Q: What does r²SCAN give for intermetallic SrAu5 (space group P6/mmm)?
A: The crystal density is 13.92 g/cm^3, the mean distance to the closest neighbouring atom is 2.898 angstrom, the cell parameter a is 5.664 angstrom, the c is 4.605 angstrom and the d_avg (Au site to first-shell neighbours) is 2.827 angstrom.
In the lab, it shows a = 5.627, c = 4.616 Å (diffraction).

Q: What does r²SCAN give for the zirconium gold carbide Zr2AuC (space group R-3m)?
A: The crystal density is 9.504 g/cm^3, the mean distance to the closest neighbouring atom is 2.480 angstrom, the cell parameter a is 3.352 angstrom, the c is 21.09 angstrom and the mean Zr-site bond distance (CN = 3) is 2.322 angstrom.

Task: estimate the HSE result for LuInW2O8 (space group P-3m1).
Answer: crystal density 5.499 g/cm^3, mean distance to the closest neighbouring atom 1.912 angstrom, cell parameter a 5.987 angstrom, c 7.640 angstrom and mean Lu-site bond distance (CN = 6) 2.210 angstrom

Q: What does r²SCAN give for B3 beryllium sulfide (-2% uniaxial strain along [001])?
A: The crystal density is 2.378 g/cm^3, the mean distance to the closest neighbouring atom is 2.104 angstrom, the minimum first-shell coordination distance d_min of S is 2.104 angstrom, the largest S–ligand distance in the first coordination shell is 2.104 angstrom and the mean lateral strain ε_lat is 0.588 %.
Experiment gives unstrained BeS (cubic, F-43m) a density of 2.36 g/cm³ (298 K).

Q: What does r²SCAN give for the manganese palladium platinum oxide MnPdPt2O6 (space group Cmmm) (remark: not the ground state)?
A: The crystal density is 9.480 g/cm^3, the mean distance to the closest neighbouring atom is 2.021 angstrom, the cell parameter a is 7.127 angstrom, the lattice parameter b is 10.04 angstrom, the c is 3.171 angstrom and the average nearest-neighbor distance around Pt (CN = 4) is 2.021 angstrom.

Task: estimate the r²SCAN result for La4Cr4SeS (space group C2/m) (remark: not the ground state; doubtful).
Answer: crystal density 6.196 g/cm^3, mean distance to the closest neighbouring atom 2.727 angstrom, cell parameter a 17.64 angstrom, lattice parameter b 3.933 angstrom, c 6.813 angstrom and β (conventional cell) 97.44 deg

Task: estimate the r²SCAN result for InTiPt6 (space group P4/mmm).
Answer: crystal density 17.73 g/cm^3, mean distance to the closest neighbouring atom 2.754 angstrom, cell parameter a 3.965 angstrom, c 7.940 angstrom and mean In-site bond distance (CN = 12) 2.852 angstrom

Q: What does r²SCAN give for the cesium rubidium gallium fluoride Cs2RbGaF6 (space group Fm-3m)?
A: The crystal density is 4.632 g/cm^3, the mean distance to the closest neighbouring atom is 2.251 angstrom, the cell parameter a is 9.154 angstrom and the mean Ga-site bond distance (CN = 6) is 1.902 angstrom.
When Cs2RbGaF6 (Fm-3m) is measured, a = 9.129 Å (cubic Fm-3m).

Task: estimate the r²SCAN result for Zn2GeSiP4 (space group I-42m).
Answer: crystal density 3.812 g/cm^3, mean distance to the closest neighbouring atom 2.301 angstrom, cell parameter a 5.320 angstrom, c 10.94 angstrom and mean P-site bond distance (CN = 4) 2.326 angstrom

Q: What does r²SCAN give for the titanium germanide TiGe (space group P-6m2)?
A: The crystal density is 4.651 g/cm^3, the mean distance to the closest neighbouring atom is 2.511 angstrom, the cell parameter a is 4.399 angstrom, the c is 10.27 angstrom and the mean Ti-site bond distance (CN = 4) is 2.649 angstrom.
Experiment gives TiGe (orthorhombic, Pmm2) a density of 5.86 g/cm³.

Q: What does HSE give for the cesium sodium bismuth fluoride CsNa2BiF6 (space group R3)?
A: The crystal density is 4.666 g/cm^3, the mean distance to the closest neighbouring atom is 2.310 angstrom, the cell parameter a is 6.232 angstrom, the c is 15.93 angstrom and the mean Na-site bond distance (CN = 6) is 2.363 angstrom.

Task: estimate the r²SCAN result for NaLi2WO3F3 (space group R3).
Answer: crystal density 4.835 g/cm^3, mean distance to the closest neighbouring atom 1.916 angstrom, cell parameter a 5.187 angstrom, c 14.40 angstrom, average nearest-neighbor distance around Na (CN = 6) 2.309 angstrom and average nearest-neighbor distance around Li (CN = 6) 2.111 angstrom

Q: What does r²SCAN give for intermetallic TiIrAgCu (space group F-43m)?
A: The crystal density is 11.72 g/cm^3, the mean distance to the closest neighbouring atom is 2.665 angstrom, the cell parameter a is 6.155 angstrom and the mean Ag-site bond distance (CN = 8) is 2.665 angstrom.

Q: What does HSE give for Zn2Sn2PAs3 (space group C2)?
A: The crystal density is 5.221 g/cm^3, the mean distance to the closest neighbouring atom is 2.464 angstrom, the cell parameter a is 13.04 angstrom, the lattice parameter b is 5.837 angstrom, the c is 5.823 angstrom and the β (conventional cell) is 116.4 deg.

Q: What does r²SCAN give for GaAl5N3As3 (space group P3m1)?
A: The crystal density is 4.080 g/cm^3, the mean distance to the closest neighbouring atom is 2.060 angstrom, the cell parameter a is 3.534 angstrom, the c is 17.74 angstrom and the mean N-site bond distance (CN = 4) is 2.046 angstrom.

Task: estimate the HSE result for Li2Sr2BrCl5 (space group P1).
Answer: crystal density 2.771 g/cm^3, mean distance to the closest neighbouring atom 2.542 angstrom, cell parameter a 7.029 angstrom, lattice parameter b 6.986 angstrom, c 7.367 angstrom and mean Sr-site bond distance (CN = 6) 2.929 angstrom